Simulation summary

GaBrCl2 (C2/m)
functional: HSE06
computed band gap Eg: 4.83 eV

TlInCl2 (P21)
functional: HSE06
computed band gap Eg: 2.49 eV

CaLu2O2F4 (P-1)
functional: HSE06
computed band gap Eg: 6.23 eV

PtIn2 (Fm-3m)
functional: r²SCAN
computed band gap Eg: 0.00 eV

RhSeCl (P63mc)
functional: TASK
computed band gap Eg: 1.73 eV
experimental value: band gap = 1.4 eV (powder, 295 K, transmission EELS onset)

Mg2ZnN2 (I4/mmm)
functional: BEEF-vdW
computed band gap Eg: 1.44 eV

Na2S (P63/mmc)
functional: HSE06
computed band gap Eg: 2.75 eV

Al2CrSe4 (P42/mnm)
functional: HSE06
computed band gap Eg: 2.83 eV